{"formula": "defect chalcopyrite cadmium indium telluride", "xc": "AM05", "heat of formation [eV/atom]": -0.3}
{"formula": "HfSi3C2Ge2", "sg": "P3m1", "xc": "SevenNet-0 (machine-learned potential)", "remark": "doubtful: it includes the strain energy of another functional's geometry", "heat of formation [eV/atom]": 0.1}
{"formula": "Au2AgN", "sg": "P4/mmm", "xc": "PBEsol", "crystal density [g/cm³]": 11.24, "avg. NN distance r_NN [Å]": 2.114, "a [Å]": 4.192, "lattice constant c [Å]": 4.338, "mean distance d_avg of the 2 nearest atoms from the Au site [Å]": 2.096}
{"formula": "RbCsBr2", "sg": "P-3m1", "xc": "MACE-MPA-0 (machine-learned potential)", "volume per atom [A^3/atom]": 47}
{"formula": "HfSr2GeO6", "sg": "Fm-3m", "xc": "PW91", "calculated band gap [eV]": 4.2}
{"formula": "HfTiS4", "sg": "P2/m", "xc": "rev-vdW-DF2", "lowest optical phonon frequency at Γ (imaginary shown as negative) [cm-1]": -48.23}
{"formula": "Ni8GeSi7", "sg": "Pm", "case": "under biaxial strain of +2% in the (100) plane, other dimensions fixed", "xc": "MACE-MPA-0 (machine-learned potential)", "energy relative to the unstrained structure [meV per atom]": 10.76, "direction-averaged in-plane stress σ_ip (positive for tension) [GPa]": 6.645}
{"formula": "27R-silicon carbide", "case": "+1.2% axial strain in the [1-100] direction", "experimental value": "unstrained SiC (27-layer polytype, R3m): volume = 10.34 Å³/atom (diffraction)", "xc": "PBEsol", "volume per atom [A^3/atom]": 10}
{"formula": "NiPtFe2", "sg": "Pmmm", "case": "(010) biaxial strain, ε = +1.5%", "xc": "PBEsol", "a [Å]": 2.649, "b-axis lattice constant [Å]": 3.558, "lattice constant c [Å]": 5.225, "crystal density [g/cm³]": 12.32, "avg. NN distance r_NN [Å]": 2.497, "d_min(Pt–first shell) [Å]": 2.613}
{"formula": "Zn4TeSe3", "sg": "P-43m", "xc": "PBEsol+D3(BJ)", "remark": "without LO-TO splitting", "highest optical phonon frequency at Γ [cm-1]": 221}
{"formula": "cubic Laves phase Rh2Y", "case": "(001) biaxial strain, ε = -2.25%", "experimental value": "unstrained Rh2Y (Fd-3m): volume = 17.56 Å³/atom (diffraction)", "xc": "CHGNet 0.3.0 (machine-learned potential)", "volume per atom [A^3/atom]": 18}
{"formula": "RuMo", "sg": "R-3m", "experimental value": "Mo0.5Ru0.5 (alloy): band gap = 0 eV (a metal, no gap)", "xc": "PBEsol", "calculated band gap [eV]": 0.0}
{"formula": "Sn3P4", "sg": "P63/m", "xc": "r2SCAN", "crystal density [g/cm³]": 3.860, "avg. NN distance r_NN [Å]": 2.514, "a [Å]": 10.80, "lattice constant c [Å]": 4.085, "mean distance d_avg of the 3 nearest atoms from the P site [Å]": 2.528}
{"formula": "Ag3InO2", "sg": "R-3m", "case": "at 7.5 GPa", "xc": "PBE", "DOS near E_F (about ±0.2 eV) [states/eV per atom]": 0.186}
{"formula": "tetragonal perovskite barium titanate", "case": "(001) biaxial strain, ε = -3.6%", "experimental value": "unstrained BaTiO3 (P4mm): a = 3.99 Å, density = 6.02 g/cm³ (300 K)", "xc": "PBE", "a [Å]": 3.852, "lattice constant c [Å]": 4.710, "crystal density [g/cm³]": 5.540, "avg. NN distance r_NN [Å]": 2.054, "d_min(O–first shell) [Å]": 1.791, "maximum first-shell bond length around oxygen [Å]": 1.963}
{"formula": "Mo2W2SeTe7", "sg": "P3m1", "xc": "vdW-DF-cx", "electron effective mass [m0]": 0.52}
{"formula": "T′-PdLa2O4", "xc": "SCAN", "remark": "doubtful", "DOS near E_F (about ±0.2 eV) [states/eV per atom]": 0.229}
{"formula": "Ga4CdMgO8", "sg": "F-43m", "xc": "AM05", "remark": "doubtful: it includes the strain energy of another functional's geometry", "heat of formation [eV/atom]": -2.0}
{"formula": "Sr2HfSnO6", "sg": "P4/mmm", "xc": "MACE-MPA-0 (machine-learned potential)", "volume per atom [A^3/atom]": 14}
{"formula": "CdZn2S3", "sg": "P3m1", "case": "+2.4% biaxial strain in the (0001) plane", "xc": "GW (G0W0@PBEsol)", "calculated band gap [eV]": 2.1}
{"formula": "Ni2Zr18Ge3Si", "sg": "Pmmm", "xc": "PBE", "maximum atom-resolved spin moment [μ_B]": 0.000}
{"formula": "ZrHfSrBaO6", "sg": "F-43m", "case": "(001) biaxial strain, ε = -2%", "xc": "PBE", "calculated direct band gap [eV]": 3.404}
{"formula": "GaInSe2Te", "sg": "R3m", "xc": "PET-MAD-S 1.6 (machine-learned potential)", "remark": "doubtful: it includes the strain energy of another functional's geometry", "heat of formation [eV/atom]": -0.5}
{"formula": "Al5Ta", "sg": "R-3c", "case": "+2.25% axial strain in the [0001] direction", "xc": "LDA", "remark": "doubtful", "energy relative to the unstrained structure [meV per atom]": 5.876}